| crystal | symmetry | theory | remark | result | measured |
|---|---|---|---|---|---|
| ZnTe | Pm-3n | r2SCAN+rVV10 | - | ΔHf -0.34 eV atom⁻¹ | ZnTe (F-43m): formation enthalpy -0.65 eV/atom (298 K) |
| cesium iron selenide (CsFeSe2) | C2 | r²SCAN | - | ρ 4.63 g/cm^3; E_compound − E_competing phases 126 meV per atom; cohesive energy (E_coh) 3.46 eV atom⁻¹ | - |
| thallium iron chloride (Tl3Fe2Cl9) | P63/mmc | r2SCAN+U+rVV10 | - | largest atomic magnetic moment 3.99 Bohr magnetons; saturation magnetization 0.00 T; ferromagnetic stabilization energy relative to the lowest competing magnetic order -9 meV per magnetic atom | - |
| AuCl10Cs4Sb | P4/mmm | r2SCAN+rVV10 | - | magnetic moment per atom 0.00 μB per atom | - |
| Lu-Ni-Al compound LuNiAl2 | Cmcm | r²SCAN | - | magnetic moment per atom 0.00 μB per atom | - |
| tin oxide (SnO) | P31c | GGA-PBE | - | V/N 20.7 Å^3/atom | SnO (P4/nmm): volume 17.46 Å³/atom (diffraction) |
| AlBrH12O9Te | R3 | a learned potential, on a structure that the potential relaxed and DFT didn't | - | mean atomic volume of the structure optimised with a machine-learned potential and not with DFT 10.24 Å^3/atom; MLFF formation energy E_form of the MLFF-optimised structure without DFT re-optimisation -1.268 eV atom⁻¹; MLP-predicted formation energy with respect to competing phases for a structure relaxed by the MLP only, without DFT 71 meV per atom | - |
| Cs2FeSbSe4 | C2/m | r2SCAN+rVV10 | - | largest atomic magnetic moment 3.37 Bohr magnetons; saturation magnetization 0.00 T; ferromagnetic stabilization energy relative to the lowest competing magnetic order -505 meV per magnetic atom | - |
| alpha-HNaO | Cmcm | GGA-PBE | - | compression modulus 19 GPa | - |
| cesium calcium bromide (Cs2CaBr4) | Pbam | DD-r2SCANH with spin-orbit coupling | - | Eg^dir − Eg (DD-r2SCANH) 0.00 eV | - |
| WMo3Se4I4 | R3m | optB86b-vdW | - | ρ 7.42 g/cm^3; E_compound − E_competing phases 26 meV per atom | - |
| calcium bismuth fluoride (CaBiF7) | P21 | r²SCAN | - | V/N 15.8 Å^3/atom | - |
| antifluorite Rb2Te | - | r2SCAN+rVV10 | - | magnetic moment per atom 0.00 μB per atom | - |
| HfO6Se2 | C2/m | r2SCAN+rVV10 | - | ρ 4.98 g/cm^3; E_compound − E_competing phases 26 meV per atom; cohesive energy (E_coh) 5.06 eV atom⁻¹ | - |
| Co8Ni3Cu3 | R-3m | r²SCAN | the magnetic order is undecided | largest atomic magnetic moment 1.97 Bohr magnetons; saturation magnetization 1.28 T; magnitude of the spin polarisation of the Fermi-level density of states 66 %; ferromagnetic stabilization energy relative to the lowest competing magnetic order 0.0 meV per magnetic atom | - |
| ordered Cd0.25Zn0.75Te | I-42m | HSEsol | - | calculated minimum vertical gap between the valence and conduction bands 1.99 eV; ρ 5.79 g/cm^3; E_compound − E_competing phases 5 meV per atom | - |
| silver magnesium aluminum sulfide (AgMg2AlS4) | Pmn21 | r2SCAN+rVV10 | - | ρ 2.97 g/cm^3; E_compound − E_competing phases 22 meV per atom; cohesive energy (E_coh) 4.13 eV atom⁻¹ | - |
| As2Lu3S2Tl | R-3m | rev-vdW-DF2 | - | V/N 23.9 Å^3/atom | - |
| KN3Si2 | Cmc21 | a learned potential, quasi-harmonic to first order, on a structure that the potential relaxed and DFT didn't | - | mean linear thermal expansivity at 300 K calculated with a machine-learned force field (MLFF) 3.4 10⁻⁶/K; linear thermal expansivity α averaged over 300–1000 K with a machine-learned force field 5.0 10⁻⁶/K; Grüneisen parameter γ at 300 K (MLIP) 0.89; constant-volume temperature derivative of pressure at 300 K from a machine-learned force field 2.04 MPa/K; linear thermal expansion coefficient along the a axis at 300 K from a machine-learning potential 1.8 10⁻⁶/K; MLIP-predicted axial thermal expansion coefficient αb at 300 K 4.7 10⁻⁶/K | - |
| cesium sodium manganese phosphide (CsNaMn2P2) | P4mm | r2SCAN+rVV10 | - | ρ 3.76 g/cm^3; cohesive energy (E_coh) 3.31 eV atom⁻¹ | - |
| Cs-Au-Sn compound Cs5AuSn4 | P-1 | HSE06 | - | calculated energy band gap 1.14 eV | - |
| sodium magnesium nitride (NaMgN) | Pbcm | r²SCAN | - | ρ 2.50 g/cm^3; E_compound − E_competing phases 75 meV per atom; cohesive energy (E_coh) 2.99 eV atom⁻¹ | - |
| iron oxide (Fe2O3) | P6/mmm | GGA-PBE | - | largest atomic magnetic moment 2.75 Bohr magnetons; saturation magnetization 0.10 T; magnitude of the spin polarisation of the Fermi-level density of states 86 %; ferromagnetic stabilization energy relative to the lowest competing magnetic order -291 meV per magnetic atom | Fe2O3 (hematite, R-3c): ordered moment 4.9 μB (for Fe, bulk); Fe2O3 (maghemite): saturation magnetisation 0.52 T |
| MnCO3 | R3 | HSE06 | - | calculated minimum vertical gap between the valence and conduction bands 5.51 eV; ρ 3.64 g/cm^3 | MnCO3 (hexagonal, R-3c): density 3.7 g/cm³ (298 K) |